HSE06@PBE run on orthorhombic ordered W₀.₇₅Mo₀.₂₅S₂ (space group Pmm2, #25) finished: calculated band gap = 1.32 eV [lab value: W0.75Mo0.25S2 (alloy, P63/mmc): optical gap 1.9 eV (1 layer, reflectance contrast at room temperature)]
DFT (LDA) run on orthorhombic La₂Se₂HI (space group Pmm2, #25) (remark: doubtful: the gap is so narrow that the bands may be crossed or inverted) finished: calculated band gap = 0.08 eV